DFT results

r2SCAN run on monoclinic GaRuO4 (space group P21/c, #14) finished: average volume per atom = 10.3 A^3/atom
r²SCAN+rVV10 run on trigonal Ag2TiS3 (space group P31m, #157) finished: average volume per atom = 19.6 A^3/atom
r²SCAN+U run on Cu2MgO3 (space group Pmmn) finished: average volume per atom = 9.9 A^3/atom; vs experiment: volume = 9.94 Å³/atom (diffraction)
r²SCAN+rVV10 run on MgRhBi (space group I4/mmm) finished: average volume per atom = 20.4 A^3/atom